Calculated properties

crystal & symmetry & system & observed & theory & remark & result \\
\hline
Ga2AlAs2Sb & I-4m2 & +1% biaxial strain in the (001) plane & - & HSE06 & - & computed band gap 0.90 eV \\
α-BeO & - & +2.4% biaxial strain in the (10-10) plane, other dimensions held & - & Tersoff (force field) & - & lowest optical phonon at the zone centre (negative if imaginary) 394.9 cm⁻¹ \\
Ru2PtAgAl2 & P4mm, no. 99 & on the lattice of Ru2PtCuAl2 & - & PBE & - & density of states within about 0.2 eV of the Fermi level 0.532 states/eV per atom; spin polarisation near the Fermi level 6.24 %; largest spin moment on one atom 1.225 μB \\
Ru11Ir & Pmm2, no. 25 & - & - & PBE & - & volume 13.8 Å³ per atom \\
LuYO3 & P3m1, no. 156 & - & - & PBEsol & - & elastic constant C44 91.64 GPa; Poisson's ratio (Hill average) 0.358; longitudinal speed of sound in a polycrystal 5.271 km/s; transverse speed of sound in a polycrystal 2.482 km/s; elastic Debye temperature 356.3 K \\
AsCu3 & Pm-3m & - & AsCu3 (phase not stated): formation enthalpy = -0.030354 eV/atom (298.15 K) & PBEsol & - & formation energy 0.03 eV per atom \\
ordered Hf0.25Zr0.75O2 & R-3m, no. 166 & - & - & PW91 & - & electron effective mass 0.85 electron masses \\
Tm2La5Ni2Cd & P4/mbm, no. 127 & - & - & PBE & - & volume 29.2 Å³ per atom \\
GaAs & - & - & bulk modulus = 75.5 GPa & GFN1-xTB (tight binding) & - & bulk modulus 56 GPa \\
NiAs-type PtSb & P6_3/mmc, no. 194 & - & volume = 20.10 Å³/atom (diffraction) & PBEsol & - & volume 20.6 Å³ per atom \\
Co2HfSi2 & I4/mmm, no. 139 & -1.2% biaxial strain in the (001) plane & - & PBEsol & doubtful & energy relative to the unstrained cell 4.402 meV/atom \\
ZrSiC2 & P3m1, no. 156 & - & - & PBE & - & density 4.419 g/cm³; mean distance to the nearest neighbour 2.000 Å; lattice constant a 3.326 Å; lattice constant c 11.24 Å; mean distance from the Zr site to its 4 nearest neighbours 2.151 Å \\